r2SCAN+U gives V2MnAg2SrO8 [No. 15] a volume of 13 Å^3/atom. In experiments on V2MnAg2SrO8 (C2/c), the volume is 13.45 Å³/atom (diffraction).
DFT-r2SCAN gives holmium iron germanide (HoFe2Ge2) [No. 139] (remark: 4f moments left out) a total magnetic moment per atom of 1.1 Bohr magnetons per atom. Experiment gives it a saturation moment per atom of 1.94 μB (along c, 2 K, SQUID magnetisation at 55 kOe).
DFT-r2SCAN predicts that the (111) surface of TiAuGa2 [P4/mmm] has a vacuum work function of 4.4 eV.
Boltzmann equation in r2SCAN+U gives LiMnVO4 [Cmcm] (remark: without scattering by spins) a lattice thermal conductivity anisotropy κ_max/κ_min at 300 K (r2SCAN+U, BTE) of 1.24, a minimum over directions of the lattice thermal conductivity κl at 300 K from Boltzmann transport using r2SCAN with a Hubbard U correction of 5.55 W/mK and a κl,avg at T = 300 K from r²SCAN+U of 6.20 W/mK.
DFT-r2SCAN predicts that Gd6TeO12(0001) surface [No. 148] has a VBM depth below vacuum of 6.0 eV.
r2SCAN+rVV10 gives TaMgLaSrO6 [No. 7] a total magnetic moment per atom of 0.0 Bohr magnetons per atom.
DFT-PBEsol gives iron silicide (Fe13Si2) [No. 2] an average current spin polarisation with electron–phonon scattering alone of 59 %, a max. current spin polarization P_max over all directions (e–ph scattering only) of 68 %, a magnitude of the mean phonon-limited current spin polarization of 59 % and a lowest principal resistivity ρ_min at 300 K (phonon scattering only) of 25.38 μΩ-cm.
Boltzmann equation in PET-MAD, on a structure that the potential relaxed and DFT didn't predicts that MgSiN2 [No. 33] (temperature: 300) has a coherence (tunnelling) conductivity normalised to total κL at 300 K (BTE, MLIP force constants) of 0.69 %, a MLIP-BTE ratio of four-phonon to total scattering for heat-conducting modes at T = 300 K of 2.0 %, a phonon MFP at 50% of cumulative κL at 300 K from the Boltzmann transport equation with an MLIP of 180.7 nm, a lattice thermal conductivity κa at 300 K (Boltzmann transport, ML potential) of 46.32 W/mK, a κL along b at 300 K (BTE, MLIP) of 49.91 W/mK and a lattice thermal conductivity along the c axis at 300 K (BTE, MLIP) of 49.47 W/mK.
DFT-r2SCAN gives the (102) surface of MgZnSi2P4 [I-4] a surface energy γ of 0.9 J m⁻².
DFT-r2SCAN predicts that Cu3Au-type Ni3Mn has an E_f of -0.2 eV per atom.
DFT-r2SCAN gives monoclinic Al2Nd4O9 an E_f of -3.6 eV per atom.
DFT-r2SCAN predicts that MnBO3 [C2/c] has an E_f of -2.3 eV per atom.
isotropic Eliashberg theory in r2SCAN gives BaZnIn intermetallic [No. 62] (spin-orbit: if heavy) a superconducting critical temperature Tc from the isotropic Eliashberg equations of 3.2 K.
DFT-PBEsol gives Fe3B2 [P4/mbm] an average current spin polarisation with electron–phonon scattering alone of 29 %, a max. current spin polarization P_max over all directions (e–ph scattering only) of 30 %, a magnitude of the mean phonon-limited current spin polarization of 29 % and a lowest principal resistivity ρ_min at 300 K (phonon scattering only) of 34.02 μΩ-cm.
Boltzmann equation in r2SCAN+rVV10 predicts that NiAs-type MgTe [P63/mmc] has an off-diagonal share of the lattice thermal conductivity at 300 K from r2SCAN Boltzmann transport of 4.57 %, a max-to-min anisotropy ratio of the phonon thermal conductivity at 300 K from r²SCAN BTE calculations of 1.49, a r2SCAN BTE phonon thermal conductivity κph in the direction of poorest heat conduction at 300 K of 2.52 W/mK, an average relative linewidth ⟨Γ/ω⟩ at 300 K from the r2SCAN phonon Boltzmann equation of 4.62 % and an average κ_lat (r2SCAN+vdW, 300 K) of 2.93 W/mK.
DFT-r2SCAN gives Er2PdGa3 intermetallic [No. 8] a G-modulus of 51 GPa and a Young's modulus of elasticity of 129 GPa.
DFT-r2SCAN predicts that Al2C3N6(10-10) surface [No. 167] has a surface energy γ of 0.7 J m⁻².
r2SCANh gives pyrochlore Pt2Lu2O7 an ε∞ of 5.91, a lowest zone-center optical phonon frequency of 78 1/cm and a top of the phonon spectrum at Γ with the LO–TO correction applied of 737 1/cm.
r2SCAN+U predicts that Cu2KH3P2O8F2 [No. 12] has an incompressibility of 48 GPa.
DD-r2SCANH with spin-orbit coupling gives RbLaSiC4N8 [No. 82] a smallest vertical gap relative to the band gap Eg, both from DD-r2SCANH of 0.14 eV.
r2SCAN, harmonic gives copper scandium telluride (Cu2ScTe3) [No. 12] an RMS displacement of Cu along one axis at 298 K (r2SCAN) of 0.1198 Å.
r2SCAN+U predicts that Co3Li3Ge6O16 [No. 4] (remark: the magnetic order is undecided) has a site magnetic moment (max.) of 2.51 μ_B, a net magnetization of 0.00 T and an energy of the lowest non-ferromagnetic order relative to the ferromagnetic state of -3 meV per magnetic atom.
r2SCAN+rVV10 predicts that baddeleyite-type LuOF has a lattice thermal conductivity along the a axis at 300 K from the Boltzmann transport equation with r2SCAN of 5.91 W/mK, a κph(300 K) parallel to b from the Peierls–Boltzmann equation at the r²SCAN level of 8.25 W/mK, a lattice contribution to the c-axis thermal conductivity at 300 K from Boltzmann transport theory at the r2SCAN level of 9.35 W/mK, a mean free path above which phonons carry half of the heat at 300 K (Boltzmann transport, r²SCAN) of 29.4 nm, an isotropic average of the lattice thermal conductivity tensor at 300 K without isotopic disorder (phonon Boltzmann equation, r2SCAN meta-GGA) of 7.93 W/mK and a four-phonon scattering fraction for heat-carrying modes at 300 K from the Boltzmann transport equation with r2SCAN of 8.0 %.
DFT-PBEsol predicts that a (101)-oriented surface of scandium oxide (Sc5O7) [No. 12] has a vacuum work function of 3.0 eV.
DFT-r2SCAN gives palladium copper telluride (Pd12Cu6Te) [No. 148] a mean free path above which phonons carry half of the heat at 300 K (Boltzmann transport, r²SCAN) of 9.4 nm and a four-phonon scattering fraction for heat-carrying modes at 300 K from the Boltzmann transport equation with r2SCAN of 9.9 %.
DFT-r2SCAN predicts that Ti4SiC2 [No. 63] has a crystal density of 4.55 g/cm3, a formation energy with respect to competing phases of 47 meV atom⁻¹, an atomisation energy per atom of 6.40 eV per atom and a DOS at EF of 0.43 per eV per atom.
DFT-r2SCAN gives calcium platinum indium germanide (Ca3PtIn3Ge2) [No. 189] a volume of 23 Å^3/atom.
DFT-r2SCAN predicts that lead lutetium oxide (Pb2Lu2O7) [No. 227] has a total magnetic moment per atom of 0.0 Bohr magnetons per atom.
r2SCAN+U predicts that Cu2Cd3As4O16 [No. 1] has a crystal density of 4.86 g/cm3 and a formation energy with respect to competing phases of 99 meV atom⁻¹.
DFT-HSE06 gives BaBAsO5 [No. 152] a total (electronic + ionic) dielectric constant of 9.
DFT-r2SCAN gives ordered Hf0.25Ti0.75N [No. 221] a volume of 10 Å^3/atom.
PBEsol, with independent particles gives CoSc2GeSi [No. 12] (gap: HSE06, wavelength: 365, period: 100, width: 30, height: 150) a film refractive index at 365 nm of 2.52 and a thin-film extinction coefficient (k) at λ = 365 nm of 2.20.